First-principles data

When intermetallic La3ZnAg2 (P-3m1, no. 164) is calculated with PET-OMAD-S (machine-learned potential), the volume is 26.2 Å^3/atom.
In the lab, AuAl2 (Fm-3m) shows a volume of 18.00 Å³/atom (diffraction). When purple plague (AuAl2) (Fm-3m) is calculated with revPBE, the volume is 19.0 Å^3/atom.
In the lab, KZnF3 (Pm-3m) shows a volume of 13.29 Å³/atom (diffraction). We ran WC on perovskite KZnF3 (Pm-3m) and found that its volume is 13.4 Å^3/atom.
Experiment gives NaBr (Fm-3m) a volume of 26.64 Å³/atom (diffraction). We ran r2SCAN on rock salt NaBr (Fm-3m, no. 225) and found that its volume is 26.1 Å^3/atom.